Zn4Au4Mg3 [Immm, no. 71] / r2SCAN / theoretical band-gap energy (incl. SOC) 0.00 eV
Na6SeO6 [R-3, no. 148] / r2SCAN / theoretical VBM–CBM gap 1.92 eV
Bi(TeO3)F [P21/m] / r2SCAN shifted to the HSE06 gap / static index of refraction (electronic only) 1.92 / high-frequency dielectric constant ε∞ 3.69 / n at 589 nm 1.97 / long-wavelength birefringence 0.169 / birefringence at 589 nm 0.190 / Abbe no. 26
NbNi2Ir [Cmcm] / r2SCAN / Nb 4d orbital occupancy per atom 4.3 / centroid of the occupied Nb 4d PDOS (EF = 0) -3.53 eV / Ni 3d orbital occupancy per atom 8.8 / centroid of the occupied Ni 3d PDOS (EF = 0) -2.21 eV / Ir 5d orbital occupancy per atom 8.0 / centroid of the occupied Ir 5d PDOS (EF = 0) -3.62 eV
Pd3NiAs2 [Ibam, no. 72] / r2SCAN / width of the photon-energy range with hyperbolic dispersion 0.00 eV / average interband contribution to Im(ε) in the 800–2500 nm range 30
Ag5Pd3 [Cmmm, no. 65] / r2SCAN / imaginary dielectric function ε2 (interband only) at 3 eV 10 / imaginary dielectric function ε2 (interband only) at 5 eV 4.1
CuCs2I2Br4 [I4/mmm, no. 139] / r2SCAN+rVV10 / Br 4p orbital occupancy per atom 5.6 / normalized first moment of the occupied Br 4p projected density of states about the VBM -2.04 eV
C2H6F3NOSi [P21/c, no. 14] / r2SCAN+rVV10 / C 2p orbital occupancy per atom 3.1 / normalized first moment of the occupied C 2p projected density of states about the VBM -3.91 eV / O 2p orbital occupancy per atom 4.6 / normalized first moment of the occupied O 2p projected density of states about the VBM -2.87 eV / F 2p orbital occupancy per atom 5.6 / normalized first moment of the occupied F 2p projected density of states about the VBM -4.23 eV
Bi4Ba8OF2 [I4/mmm, no. 139] / r2SCAN+rVV10 / electron effective mass 0.60 mₑ
KP2HS6 [C2/c, no. 15] / r2SCAN + spin-orbit coupling / VB spin splitting 0.00 meV / valence-band linear Rashba/Dresselhaus spin-splitting coefficient 0.00 eV Å / SOC-induced conduction-band spin splitting 0.00 meV / CB spin-splitting coefficient α 0.00 eV Å
In2Ir12Si7 [P-6, no. 174] / r2SCAN / average interband contribution to Im(ε) in the 800–2500 nm range 41
beta-lithium alanate / r2SCAN+rVV10 / V/N 8.8 Å³ per atom [observed: LiAlH4 (P21/c): volume = 11.47 Å³/atom (diffraction)]